DFT results

Nb replacing Ti (NbTi) (site 2 of 3) in C2SiTi in P3m1 (1/9 substitution) was studied in GGA-PBE (remark: doubtful: the moment doesn't fit the electron count, so bands are partly filled on this k-mesh), where its total spin moment per cell equals 0.750 μB and its largest on-site spin moment equals 0.090 μB.
claudetite (arsenic trioxide) was studied in PBE+D3(BJ), where its a-axis lattice constant equals 4.529 angstrom, its unit cell dimension b equals 12.80 angstrom, its c lattice constant equals 6.740 angstrom, its ρ equals 4.204 g/cm3, its average nearest-neighbor distance equals 1.820 angstrom and its conventional unit-cell parameter β equals 126.9 deg. When it is measured, a = 4.546, b = 13.001 Å (X-ray diffraction, on the paper's own axes) and the density is 4020 kg/m³ (monoclinic (claudetite II)).